Calculated properties

1. c-boron monoarsenide, -1% strain applied along the [001] axis: WC energy relative to the unstrained cell 1.156 meV/atom, uniaxial stress, positive in tension -2.465 GPa
2. ordered Si₀.₅Ge₀.₅O₂ (space group P1): DFT-r2SCAN mean distance from Ge to its 4 nearest neighbours 1.736 Å
3. W₃GeSi₂ (space group P4/mmm): DFT-PBEsol volume 14.3 Å³ per atom
4. Hg₂GeO₄ (space group Fddd): r²SCAN+D3(BJ) volume 14.5 Å³ per atom [measured: volume = 14.35 Å³/atom (diffraction)]
5. Fr₂Na₃Cl₅ (space group C2/m): DFT-r2SCAN formation energy -2.09 eV per atom
6. LaScNi2Sn2 (space group P-3m1), at 1 GPa: DFT-r2SCAN lowest optical phonon at the zone centre (negative if imaginary) 91.96 cm⁻¹
7. BaGeP₂S₈ (space group C2/m): HISS+SOC volume 23.2 Å³ per atom
8. palladium monosilicide (space group P4/nmm): DFT (LDA) volume 13.7 Å³ per atom [measured: PdSi (Pnma): volume = 14.65 Å³/atom (diffraction)]
9. ordered Zr₀.₅Ti₀.₅Ni₃ (space group Cmmm): AM05 (remark: doubtful: it includes the strain energy of another functional's geometry) energy of mixing from TiNi3 and ZrNi3 in the I4/mmm structure 14.25 meV/atom
10. SnHfSiGeO₇ (space group P1), -2.4% strain applied along the [001] axis: DFT-PBEsol (remark: without LO-TO splitting) highest zone-center phonon frequency 918 cm⁻¹
11. Ba₂Cu₂O₃ (space group C2/m): DFT-PBEsol formation energy -1.70 eV per atom
12. Al3P2As (space group Pmn21): DFT-HSE06 calculated band gap 1.97 eV